First-principles data

When Ge$_2$BiSbSe$_5$ [#160] (+0.5% (0001) biaxial strain) is calculated with revTPSS (remark: doubtful: the gap is so narrow that the bands may be crossed or inverted), the theoretical smallest direct gap is 0.221 eV. We ran SevenNet-l3i5 (machine-learned potential) on HfZrTi$_2$N$_4$ [#47] and found that its shear modulus (Hill average) is 135.6 GPa and its Young's modulus (Hill average) is 346.2 GPa. When ScBi$_2$FeO$_6$ [#146] is calculated with LDA+U (remark: not the ground state), the hole mass (harmonic mean over directions) is 1.441 m_e and the largest spin moment on one atom is 4.074 μB. We ran PBE on Ti$_3$CN$_2$ [#11] (-1% (001) biaxial strain) and found that its density of states within about 0.4 eV of the Fermi level is 0.358 states/eV per atom, its energy relative to the unstrained cell is 3.713 meV/atom and its mean in-plane stress, positive in tension is -5.944 GPa. We ran r2SCAN on Hg$_4$SSe$_2$Te [#156] and found that its volume is 30.1 Å³ per atom. We ran PBEsol on Co2ZrSi2 [I4/mmm] (+3% uniaxial strain along [001], other dimensions held) and found that its density of states within about 0.2 eV of the Fermi level is 0.499 states/eV per atom, its energy relative to the unstrained cell is 11.96 meV/atom and its uniaxial stress, positive in tension is 9.715 GPa. We ran PBEsol on Ti$_2$NbRu$_3$ [#123] and found that its volume is 14.5 Å³ per atom. When high tridymite (silicon(IV) oxide) (+0.8% (10$\bar{1}$0) biaxial strain) is calculated with PET-MAD-S 1.6 (machine-learned potential), the volume is 17.0 Å³ per atom. In experiments on unstrained SiO2 (P63/mmc), the volume is 15.23 Å³/atom (diffraction). We ran PET-OMat-S (machine-learned potential) on TlAlPAs [#160] and found that its lowest optical phonon at the zone centre (negative if imaginary) is 27.95 cm⁻¹. We ran r2SCAN on RbLiMgF$_4$ [#123] (external pressure of 8 GPa) and found that its mean electron mass is 0.59 electron masses. We ran PBEsol on BiMn$_2$SbO$_6$ [#146] and found that its volume is 12.1 Å³ per atom. When ordered NbS$_{0.5}$Se$_{1.5}$ [#187] (+0.5% (0001) biaxial strain) is calculated with PBE+D3(BJ), the strain normal to the (0001) plane is -0.231 %. When ordered Ge$_{0.5}$Si$_{2.5}$N$_4$ [#6] (ε_[100] = +1%, uniaxial) is calculated with HSE06@PBE, the theoretical band gap is 5.43 eV. We ran rev-vdW-DF2 on GeSi4C5 [R3m] and found that its volume is 11.8 Å³ per atom. We ran PET-OMat-S (machine-learned potential) on alpha-Si3N4 [P31c] (-3% biaxial strain in the (0001) plane, other dimensions held) and found that its energy relative to the unstrained cell is 33.47 meV/atom and its mean in-plane stress, positive in tension is -17.62 GPa. We ran PBEsol on V$_2$HfTa$_2$C$_5$ [#71] (+0.8% (010) biaxial strain) and found that its volume is 10.6 Å³ per atom. When CuAu-ordered Ga2AsSb [P-4m2] is calculated with MACE-MPA-0 (machine-learned potential), the volume is 26.7 Å³ per atom. We ran GFN1-xTB (tight binding) on In$_3$Ga$_2$AlN$_6$ [#8] (external pressure of 8 GPa) and found that its volume is 13.7 Å³ per atom. We ran PET-OMAD-S (machine-learned potential) on NbZrN$_2$ [#187] and found that its energy of formation is -1.64 eV per atom. When WMoS4 [P-6m2] (+2% uniaxial strain along [11-20], other dimensions held) is calculated with PBE+D3(BJ), the lowest optical phonon at the zone centre (negative if imaginary) is 31.40 cm⁻¹. We ran HSE06@PBE on Na$_5$LiS$_6$ [#38] (external pressure of 1 GPa) and found that its theoretical band gap is 1.76 eV. When RuNiAl$_2$ [#123] (+2% (110) biaxial strain) is calculated with RPBE, the density of states within about 0.2 eV of the Fermi level is 0.373 states/eV per atom, the mean Fermi velocity is 5.008 10⁵ m/s, the energy relative to the unstrained cell is 11.06 meV/atom and the mean in-plane stress, positive in tension is 6.530 GPa. We ran PBEsol on AgAu2Sn [R3m] and found that its energy of formation is -0.05 eV per atom. We ran r2SCAN on ordered AlP$_{0.25}$As$_{0.75}$ [#8] and found that its hole mass (harmonic mean over directions) is 0.361 m_e. When a sheet of WMoSe4 is calculated with LDA+SOC, the electron affinity is 4.10 eV. We ran PBE on Ta$_3$VSe$_{10}$ [#8] (+1% (001) biaxial strain) and found that its volume is 30.4 Å³ per atom. We ran GFN1-xTB (tight binding) on Al$_4$P$_2$AsSb [#8] and found that its elastic Debye temperature is 342.6 K. When VMoSe$_2$ [#164] is calculated with MACE-MPA-0 (machine-learned potential), the energy of formation is -0.19 eV per atom. We ran vdW-DF-C09 on W3MoO12 [P4mm] (remark: doubtful: the gap is so narrow that the bands may be crossed or inverted) and found that its theoretical band gap is 0.04 eV. We ran PBEsol on La$_3$Al$_3$N$_2$O$_6$ [#8] (ε_[001] = +2.4%, uniaxial) and found that its lattice constant a is 12.19 Å, its lattice constant b is 5.820 Å, its lattice constant c is 7.328 Å, its density is 4.898 g/cm³, its mean distance to the nearest neighbour is 1.919 Å and its shortest distance from Al to its first shell of neighbours is 1.687 Å. When delafossite CuRhO$_2$ (ε_[1$\bar{1}$00] = -0.8%, uniaxial) is calculated with PBEsol (remark: doubtful), the hole mass (harmonic mean over directions) is 1.905 m_e. When Mg2SiO4 [P-3m1] (-3% biaxial strain in the (10-10) plane) is calculated with HSE06+D3(BJ), the theoretical smallest direct gap is 6.855 eV. As measured, unstrained Mg2SiO4 (forsterite, Pnma) has a band gap of 7.8 eV.